* Ga2ZnAu (#63): DFT (LDA) (remark: doubtful: it includes the strain energy of another functional's geometry) formation energy -0.12 eV per atom
* RuCeSbO (#129): MS1 net magnetic moment 0.22 μB per atom
* Pb7SnSe8 (Fm-3m), +1% biaxial strain in the (001) plane: rSCAN calculated smallest direct gap 0.242 eV
* B-tantalum(V) oxide, +1% biaxial strain in the (100) plane: evGW@r²SCAN calculated band gap 5.34 eV [expt.: Ta2O5 (phase not stated): band gap 4.0 eV (n-type)]
* Pd2GaPb3 (Fmm2): PET-OMAD-S (machine-learned potential) shear modulus (Hill average) 19.40 GPa, Young's modulus (Hill average) 53.57 GPa, Poisson's ratio (Hill average) 0.381, longitudinal speed of sound in a polycrystal 2.929 km/s, transverse speed of sound in a polycrystal 1.287 km/s, elastic Debye temperature 155.9 K
* C18H10Br2N2O4 (P21/c): rVV10 volume 11.0 Å³ per atom [expt.: volume 11.87 Å³/atom (293 K, diffraction)]
* GeSc2S2Te2 (#25), at 0.5 GPa: r²SCAN+D3(BJ) calculated band gap 0.00 eV
* AuSbO2 (#166), -2% biaxial strain in the (0001) plane: DFT-HSE06 calculated band gap 0.80 eV